Computed values

Hf2ZrSnS8 in #12
functional: PET-MAD-S 1.6+D3(BJ) (machine-learned potential)
cell volume per atom: 23 Å^3/atom

In5AlAs6 in #157, point defect V(As) (q = 0) (site 3 of 3), 36-atom simulation cell, with respect to the elemental phases
functional: MS-PBEl
remark: doubtful: it includes the strain energy of another functional's geometry
formation enthalpy: 2.3 eV

K4ICl3 in #221
functional: PET-OMAD-S (machine-learned potential)
formation enthalpy: -1.8 eV per atom

Sc2SbTe(11-20) surface in #194, thickness t = 10.2 Å
functional: HSE12s
remark: doubtful: it includes the strain energy of another functional's geometry
surface energy σ: 0.9 J/m2

BaZrO3 in I4/mcm, Li substituting for Zr, 1 in 6
functional: PBEsol
theoretical width of the largest electronic gap close to EF: 3.228 eV
theoretical electronic gap between occupied and empty levels: 0.000 eV
experiment: undoped BaZrO3 (perovskite, Pm-3m): band gap 5.0 eV (powder, optical spectroscopy)

MoSi2-type Au2Al, point defect Cr(Al), site fraction 1/9
functional: HSE12s
near-Fermi-level density of states (DOS, window half-width ≈ 0.4 eV): 0.218 states/eV per atom
spin polarisation near the Fermi level: 2.02 %
net spin magnetization integrated over the cell: 3.851 Bohr magnetons
maximum site-projected spin moment: 3.869 Bohr magnetons

Cs2MnBr6(110) surface in #225, thickness t = 11.2 Å
functional: HISS
ionization energy: 7.5 eV

CsHg in #2
functional: HSE06
cell volume per atom: 53 Å^3/atom

Co11Cu3 in P-6m2
functional: LDA
near-Fermi-level density of states (DOS, window half-width ≈ 0.4 eV): 1.053 states/eV per atom
spin polarisation near the Fermi level: -43.44 %
maximum site-projected spin moment: 1.568 Bohr magnetons

Nb2W2Se7Te in P1, As substituting for Se (site 3 of 7), 1 in 14
functional: r2SCAN+D3(BJ)
energy of substitution: 1.6 eV

MgCdZnS3 in Imm2
functional: LDA
theoretical bandgap: 1.7 eV

ZnHfN2(11-20) surface in #166, thickness t = 5.0 Å
functional: HSE06
electron affinity (EA): 2.4 eV

Pd2Ni(100) surface in #139, thickness t = 6.8 Å
functional: HSEsol
theoretical bandgap: 0.0 eV

Y5InTe4, (001) film, about 9 Å thick (on the ordered crystal's own axes), with Ga for the outermost In
functional: HSE06
work function: 3.0 eV

Al6P3AsSb2 in #156, point defect Ge(Al) (site 4 of 6), site fraction 1/18
functional: PET-OMat-S (machine-learned potential)
energy of substitution: 0.8 eV

Ti2Cr2AlC3 MAX phase
functional: BLYP
near-Fermi-level density of states (DOS, window half-width ≈ 0.4 eV): 0.558 states/eV per atom
spin polarisation near the Fermi level: 20.97 %
maximum site-projected spin moment: 0.972 Bohr magnetons

Zr2BiAs in #194, point defect Mg(Bi), site fraction 1/8
functional: PBEsol
energy of substitution: 2.1 eV

Cd4MnS4Se in I-4, P substituting for S, 25% P
functional: HSE06
theoretical width of the largest electronic gap close to EF: 0.658 eV
theoretical electronic gap between occupied and empty levels: 0.363 eV
net spin magnetization integrated over the cell: 4 Bohr magnetons
maximum site-projected spin moment: 4.162 Bohr magnetons

Sc6ZnIn in #123
functional: r²SCAN
cell parameter a: 4.465 Å
lattice parameter c: 8.885 Å

BeZn3Te2S2 in #35
functional: WC
theoretical bandgap: 1.1 eV

Hf3Nb3TiC7 in Cm, neutral C vacancy (site 4 of 7), 42-atom cell
functional: PBEsol
near-Fermi-level density of states (DOS, window half-width ≈ 0.4 eV): 0.272 states/eV per atom

Bi2Al4O9 in #55, point defect Cr(Bi), site fraction 1/4
functional: SCAN+rVV10
theoretical width of the largest electronic gap close to EF: 2.356 eV
theoretical electronic gap between occupied and empty levels: 2.356 eV

CaIrNi in C2/m, neutral Ni-on-Ir antisite, 36-atom cell, from the pure elements
functional: HSE06
remark: doubtful: it includes the strain energy of another functional's geometry
formation enthalpy: 0.7 eV

Al2MoO6(100) surface in #136, thickness t = 9.0 Å
functional: r²SCAN
surface energy σ: 1.3 J/m2

W2Se3Te in P1, As substituting for Se (site 6 of 6), 1 in 12
functional: r2SCAN+D3(BJ)
cell parameter a: 3.362 Å
lattice constant b: 5.811 Å
lattice parameter c: 13.74 Å
mean dopant–neighbour distance over the 3 closest atoms: 2.540 Å
volumetric strain based on volume per atom: -0.413 %

AuCu5 in #65
functional: mBEEF
near-Fermi-level density of states (DOS, window half-width ≈ 0.2 eV): 0.287 states/eV per atom

AgZn2GaO4 in #121
functional: PBEsol
near-Fermi-level density of states (DOS, window half-width ≈ 0.4 eV): 0.309 states/eV per atom

YHBrI in #164, nanosheet, N = 3 layers
functional: HISS+SOC
remark: doubtful
electron affinity (EA): 2.4 eV

BaCoSi2 in Pmmn, (100) surface, 9.7 Å film
functional: vdW-DF3-opt1
remark: doubtful: it includes the strain energy of another functional's geometry
surface energy σ: 1.3 J/m2

Y3Ag2Al(10-10) surface in #164, thickness t = 8.7 Å
functional: r²SCAN
⟨dNN⟩: 2.979 Å
extent of the slab's atomic coordinates along the surface normal: 7.149 Å
shortest interatomic contact: 2.870 Å

MgScCu2Ga2 in P-3m1, (11-20) surface, 8.5 Å film
functional: r²SCAN
near-Fermi-level density of states (DOS, window half-width ≈ 0.2 eV): 0.469 states/eV per atom

ZrRhPdAu in #47, point defect Au(Pd) (q = 0), supercell of 32 atoms
functional: HSE06
remark: doubtful: the average over energy may be far from the value at the Fermi level itself, and can even change the other way
near-Fermi-level density of states (DOS, window half-width ≈ 0.4 eV): 0.403 states/eV per atom